First-principles data

Hf2BaSrO6 (space group P4/mmm, #123) | CHGNet 0.3.0 (machine-learned potential) | atomic volume: 14.6 Å³/atom
Ga3TiN4 (space group Pm-3m, #221) | PBE | atomic volume: 10.0 Å³/atom
Cs2ClBr (space group P4/mmm) | PET-MAD-S 1.6 (machine-learned potential) | atomic volume: 37.8 Å³/atom
PdPt3Si4 (space group Pm, #6), +0.75% (010) biaxial strain | PBE | atomic volume: 15.5 Å³/atom
CdMgTe2 (space group P3m1) | PBEsol+D3 | atomic volume: 32.7 Å³/atom
simple cubic silicon | PBE | atomic volume: 16.2 Å³/atom; vs experiment: Si (Fd-3m): volume 20.02 Å³/atom (300 K, diffraction)
monoclinic AlGaO3 (space group C2/m, #12), -0.8% axial strain in the [100] direction | CHGNet 0.3.0+D3(BJ) (machine-learned potential) | atomic volume: 10.2 Å³/atom
AlB2-type HfB2 (space group P6/mmm) | r²SCAN | atomic volume: 9.9 Å³/atom; vs experiment: volume 9.90 Å³/atom (diffraction)